Computed values

According to MACE-MPA-0 (a learned potential that was trained on PBE), at its own relaxed structure and not DFT's, B2 IrLu has a cell volume per atom of 18.9 Å³ per atom. In experiments on it, the volume is 18.50 Å³/atom (diffraction).

According to revPBE, CdCu2SiS4 [No. 31] has a cell volume per atom of 20.1 Å³ per atom. Measurements on CdCu2SiS4 (Pmn21) find a volume of 19.24 Å³/atom (diffraction).

According to r2SCAN0, fluorapatite (Ca5P3O12F) has a cell volume per atom of 12.3 Å³ per atom. Measurements on it find a volume of 12.52 Å³/atom (diffraction).

At the r2SCAN level, CaGeO3 perovskite [No. 62] shows a cell volume per atom of 10.4 Å³ per atom. In experiments on it, the volume is 10.32 Å³/atom (diffraction).

According to BLYP, ordered Ba0.6Sr0.4TiO3 [No. 12] has a cell volume per atom of 13.1 Å³ per atom.

According to r2SCAN, cubic CaRbF3 has a cell volume per atom of 17.6 Å³ per atom. Experiment gives it a volume of 17.56 Å³/atom (diffraction).

According to rVV10, C14 Os2Y has a cell volume per atom of 18.6 Å³ per atom.

At the HSEsol level, vacancy-ordered double perovskite SnRb2Br6 shows a cell volume per atom of 33.4 Å³ per atom.

According to PBE, NiB [No. 63] has a cell volume per atom of 8.1 Å³ per atom. When NiB (Cmcm) is measured, the volume is 8.02 Å³/atom (diffraction).

According to BEEF-vdW, BiO4I [No. 29] has a cell volume per atom of 16.0 Å³ per atom. Experiment gives BiO4I (Pca21) a volume of 14.96 Å³/atom (296 K, diffraction).

According to optB88-vdW, monoclinic NiNaO2 has a cell volume per atom of 10.0 Å³ per atom. In the lab, it shows a volume of 9.98 Å³/atom (diffraction).

According to revPBE+D3, ErAu2 [I4/mmm] has a cell volume per atom of 19.7 Å³ per atom. As measured, it has a volume of 19.94 Å³/atom (diffraction).

At the r2SCAN level, NaSb [No. 14] shows a cell volume per atom of 29.9 Å³ per atom. As measured, it has a volume of 29.80 Å³/atom (diffraction).

At the PBEsol, at 300 K with vibrations, on the crystal relaxed again in that level, hexagonal close-packed Mg shows a cell volume per atom of 23.1 Å³ per atom. Measurements on Mg (P63/mmc) find a volume of 23.79 Å³/atom (diffraction).

According to optB86b-vdW, wurtzite CdS has a cell volume per atom of 25.3 Å³ per atom. Measurements on it find a volume of 25.12 Å³/atom (diffraction).

According to r2SCAN+D4, chalcopyrite ZnGeAs2 has a cell volume per atom of 22.3 Å³ per atom. Measurements on it find a volume of 22.40 Å³/atom (diffraction).

According to optB86b-vdW, vacancy-ordered double perovskite Cs2SnBr6 [Fm-3m] has a cell volume per atom of 35.0 Å³ per atom.

At the optB88-vdW level, AlScO3 perovskite shows a cell volume per atom of 9.4 Å³ per atom. As measured, it has a volume of 9.30 Å³/atom (diffraction).

According to r2SCAN+D4, NdB4 [No. 127] has a cell volume per atom of 10.7 Å³ per atom. In the lab, NdB4 (P4/mbm) shows a volume of 10.56 Å³/atom (diffraction).

According to revPBE, B4C [Cm] has a cell volume per atom of 7.4 Å³ per atom.

According to SCAN, ottemannite Sn2S3 [Pnma] has a cell volume per atom of 24.5 Å³ per atom. Experiment gives it a volume of 23.28 Å³/atom (diffraction).

According to vdW-DF-cx, AlSb has a cell volume per atom of 29.4 Å³ per atom. As measured, it has a volume of 28.86 Å³/atom (diffraction).

At the r2SCANh level, scheelite-type HfGeO4 shows a cell volume per atom of 10.3 Å³ per atom. When it is measured, the volume is 10.34 Å³/atom (diffraction).

According to LAK, In2Te3 [Imm2] has a cell volume per atom of 39.8 Å³ per atom. In the lab, In2Te3 (F-43m) shows a volume of 35.18 Å³/atom (diffraction).